Simulation summary

HSE06@PBE predicts that a freestanding sheet of InGa2TeSe2 has a calculated band-gap energy of 1.89 eV.

DFT (PBEsol) predicts that EuCoZn3 (space group Pm-3m) has a density ρ of 7.208 g/cm^3, a mean nearest-neighbour distance of 2.460 Å, a unit-cell parameter a of 4.543 Å and a ⟨dNN⟩ (Eu site, 12-fold coordination) of 3.213 Å.

MACE-MPA-0 (machine-learned potential) predicts that TiPt2Al5 (space group P2/m) has a GH of 47.28 GPa, a modulus of elasticity (Hill average) of 127.3 GPa, a Poisson's ratio from the Hill-averaged bulk and shear moduli of 0.347, a polycrystalline longitudinal sound velocity of 5.053 km s⁻¹, a polycrystalline transverse sound velocity of 2.448 km s⁻¹ and an elastic Debye temperature θD of 331.6 K.

HSE06 hybrid DFT gives Pt2ZnAl2 (space group P-3m1) (at 8 GPa) a DOS within ~0.2 eV of EF of 0.249 states/eV per atom, a GH of 71.86 GPa, a modulus of elasticity (Hill average) of 191.8 GPa, a single-crystal elastic constant C11 of 280.9 GPa, a single-crystal elastic constant C12 of 144.5 GPa and a single-crystal elastic constant C13 of 142.3 GPa.

HSE06 hybrid DFT gives CsRbTeSe (space group P3m1) an E_f of -1.02 eV atom⁻¹.

DFT (PBEsol) gives NbTi3P2 (space group I4mm) a GH of 95.10 GPa, a modulus of elasticity (Hill average) of 242.6 GPa, a single-crystal elastic constant C11 of 253.8 GPa, a single-crystal elastic constant C12 of 151.3 GPa, a single-crystal elastic constant C13 of 112.8 GPa and a single-crystal elastic constant C33 of 370.5 GPa.

PET-OMat-S (machine-learned potential) predicts that VCu3 (space group Pmmn) (remark: without LO-TO splitting) has a top zone-centre optical mode of 269 cm^-1.

PBE0 gives MgHgCdS3 (space group P3m1) (keeping the MgHgZnS3 lattice) a calculated band-gap energy of 2.52 eV.

HSE06 hybrid DFT predicts that ZnAt2 (space group I-42d) has a volume of 43.9 Å^3/atom.

PBEsol+D3(BJ) predicts that C5H8BrIN2OTe (space group P-1) (remark: doubtful) has a CBM effective mass of 4.00 m_e.

r2SCAN meta-GGA gives In2AlGaTe4 (space group Cm) a calculated band-gap energy of 0.00 eV.

PET-OMat-S (machine-learned potential) predicts that KBaI2Br (space group Pmmm) (1.5 GPa, relaxed from P21/m) has a volume of 40.4 Å^3/atom.

r2SCAN meta-GGA predicts that FeTi2Ga2 (space group P4/mbm) (remark: doubtful) has a volume of 15.3 Å^3/atom.

TPSSh predicts that beta-lithium phosphate (ε = -3% along [100], all other strain components zero) has a calculated band-gap energy of 7.49 eV. As measured, unstrained Li3PO4 (γ, Pnma) has a band gap of 8.0 eV (single crystal).

r2SCAN+rVV10 predicts that B3N2As (space group R32) has a single-crystal elastic constant C33 of 25.22 GPa, a single-crystal elastic constant C44 of 1.11 GPa and a Poisson's ratio from the Hill-averaged bulk and shear moduli of 0.230.

rMS-RPBEl predicts that YMnNi4 (space group F-43m) has an E_f of -0.31 eV atom⁻¹.

r2SCAN meta-GGA gives InGaP2 (space group R3m) (R3m atomic arrangement with 38% mixed pairs) an energy per atom referenced to the R3m-ordered phase with 25% unlike pairs of 0.521 meV per atom.

DFT (PBEsol) gives Ag2HgSnSe3Te (space group Cm) (remark: without LO-TO splitting) a top zone-centre optical mode of 216 cm^-1.

HSE12 gives LaMnSiN (space group P4/nmm) (ferromagnetic) a DOS within ~0.4 eV of EF of 0.290 states/eV per atom, a spin polarisation near the Fermi level of -5.87 % and a highest spin moment of any atom of 3.382 μ_B.

r2SCAN meta-GGA gives CuGePSe (space group R3m) a unit-cell parameter a of 3.845 Å, a lattice parameter c of 19.05 Å, a density ρ of 5.026 g/cm^3, a mean nearest-neighbour distance of 2.279 Å, a shortest Ge nearest-neighbour distance of 2.359 Å and a longest Ge–neighbour distance in the first coordination sphere of 2.418 Å.

HSE03 gives Ti4W5 (space group P-3m1) (biaxially strained by -2% in the (10-10) plane) a DOS within ~0.2 eV of EF of 0.956 states/eV per atom, an E_strain of 13.10 meV per atom and a mean biaxial stress (tension positive) of -6.577 GPa.

mTASK predicts that CdC2N2S2 (space group C2/c) has a calculated band-gap energy of 3.79 eV.

MS0 predicts that CrCd3 (space group Pm-3m) (remark: not the ground state) has a net spin moment of 1.00 μB per atom.

DFT (PBEsol) gives YLuSi2O7 (space group C2) a hole effective mass mh* harmonically averaged over directions of 2.628 m_e.

r2SCAN meta-GGA predicts that Mg4Zn3O7 (space group R-3m) (under an applied pressure of 4 GPa) has a CBM effective mass of 0.37 m_e.

DFT (PBEsol) gives PtPd3Ni4 (space group I4/mmm) (+3% equibiaxial strain in (001), other strain components zero) a net spin moment of 0.55 μB per atom.

r2SCAN meta-GGA predicts that FeCoSi (space group P3m1) (+1% biaxial strain in the (11-20) plane) has a calculated band-gap energy of 0.00 eV.

PET-OMAD-S (machine-learned potential) predicts that LiCo2SbSe4 (space group I-42m) (-1.5% biaxial strain in the (001) plane) has a volume of 21.6 Å^3/atom.

DFT (PBEsol) gives MgNbOsAl (space group F-43m) a GH of 81.43 GPa, a modulus of elasticity (Hill average) of 212.7 GPa, a single-crystal elastic constant C11 of 240.4 GPa, a single-crystal elastic constant C12 of 154.1 GPa and a single-crystal elastic constant C44 of 124.5 GPa.

DFT-LDA gives AlPbTe3 (space group P-31m) (remark: doubtful: it includes the strain energy of another functional's geometry) an E_f of -0.11 eV atom⁻¹.

HSE06 hybrid DFT predicts that TiIrGe (space group P-6m2) has an elastic Debye temperature θD of 373.0 K. As measured, TiIrGe (Pnma) has a Debye temperature of 399 K (polycrystal, calorimetric, T^3 term of low-temperature specific heat).

HSE06 hybrid DFT predicts that Li4Pb2S5O (space group Cm) (keeping the Li4Ge2S5O lattice) has a CBM effective mass of 0.38 m_e.